First-principles data

ZnTiF6 (space group Fm-3m), -1.5% biaxial strain in the (001) plane by PET-MAD-S 1.6 (machine-learned potential) → energy relative to the unstrained cell 4.950 meV/atom, mean in-plane stress, positive in tension -3.786 GPa
LuAlCO (space group #186), using the ScAlCO cell parameters by r2SCAN → mean distance to the nearest neighbour 1.928 Å, mean distance from the Lu site to its 6 nearest neighbours 2.280 Å
germanium monosulfide (space group #63) by r2SCAN+rVV10 → volume 23.9 Å³/atom; vs experiment: GeS (Pnma): volume = 20.48 Å³/atom (diffraction)
ScCoNiB2 (space group I-4m2) by PBEsol → density of states within about 0.2 eV of the Fermi level 0.404 states/eV per atom, shear modulus (Hill average) 151.6 GPa, Young's modulus (Hill average) 371.0 GPa, elastic constant C11 379.5 GPa, elastic constant C12 175.1 GPa, elastic constant C13 133.1 GPa
KRbGeAs₂ (space group #46) by AM05 (remark: doubtful: it includes the strain energy of another functional's geometry) → formation energy -0.44 eV/atom
BeZn₃Te₄ (space group #215) by PBEsol+D3(BJ) → static dielectric constant 10.4
Mg₃Sn₃S₄Se₂ (space group #156) by HSE12s → calculated band gap 0.00 eV
Hf₂PdSi₂ (space group #71) by HSE06 (remark: without LO-TO splitting) → highest zone-center phonon frequency 458 cm-1
Pb4SeTe3 (space group P4/mmm), +3% biaxial strain in the (110) plane, other dimensions held by GFN1-xTB (tight binding) → energy relative to the unstrained cell 43.90 meV/atom, mean in-plane stress, positive in tension 7.397 GPa
NaGeSb (space group #186), (0001) in-plane biaxial strain of +1% by PBEsol (remark: without LO-TO splitting) → highest zone-center phonon frequency 214 cm-1
Nb10GaGe (space group C2/m) by PBEsol → density of states within about 0.4 eV of the Fermi level 0.858 states/eV per atom, shear modulus (Hill average) 51.33 GPa, Young's modulus (Hill average) 140.7 GPa, highest zone-centre vibration of the computed cell 248.5 cm⁻¹, energy of mixing from Nb5Ge and Nb5Ga in the Cmmm structure -1.308 meV/atom, Poisson's ratio (Hill average) 0.370
C₃BrN (space group #11) by DD-r2SCANH → calculated band gap 6.39 eV
HfMnPtRh (space group #216) by SCAN → net magnetic moment 1.25 μB/atom
RuIr (space group P4/nmm) by PBEsol → resistivity times mean free path, ρλ (in the basal plane) 3.939 10⁻¹⁶ Ω m², resistivity times mean free path, ρλ (along c) 4.774 10⁻¹⁶ Ω m²
Fe₃Rh (space group #221) by PET-OMat-S (machine-learned potential) (remark: not the ground state) → volume 12.1 Å³/atom
Cd₂HgS₂Te (space group #156) by rSCAN (remark: doubtful: it includes the strain energy of another functional's geometry) → formation energy -0.52 eV/atom